First-principles data

HSE predicts that trigonal CsKNaSb (space group P-3m1, no. 164) (-1.5% strain applied along the [11-20] axis) has a volume per atom of 41.9 Å³/atom.
PBEsol+D3 predicts that tetragonal SrCu₂O₂ (space group I4₁/amd, no. 141) has a volume per atom of 13.9 Å³/atom.
r²SCAN predicts that CsNa2CuS2 (space group I4/mmm) has a volume per atom of 27.8 Å³/atom.
HSE gives tetragonal NaAgC₂ (space group P4/mmm, no. 123) a volume per atom of 19.1 Å³/atom.
GGA-PBEsol predicts that In2Al4P3As3 (space group P3m1) has a volume per atom of 23.2 Å³/atom.
r2SCAN+D3(BJ) predicts that rhombohedral B₂Ga₂Al₃As₇ (space group R3m, no. 160) has a volume per atom of 20.0 Å³/atom.
HSE gives Nb2GaC (space group R3m) a volume per atom of 14.2 Å³/atom.
GGA-PBEsol gives Rh2AlB2 (space group I4/mmm) a volume per atom of 10.9 Å³/atom.
r2SCAN+D3(BJ)-ATM gives tetragonal zinc silicate (space group I-42d, no. 122) (at a pressure of 9 GPa) a volume per atom of 10.6 Å³/atom. Experimentally, Zn2SiO4 (R-3) at ambient pressure has a volume of 12.46 Å³/atom (diffraction).
GGA-PBEsol predicts that monoclinic SrRuO₄F (space group C2/m, no. 12) has a volume per atom of 19.2 Å³/atom.
LDA predicts that rhombohedral Pb₅S₂Se₃ (space group R-3m, no. 166) has a volume per atom of 26.0 Å³/atom.
mBEEF predicts that NbCu (space group P4/mmm) has a volume per atom of 14.5 Å³/atom.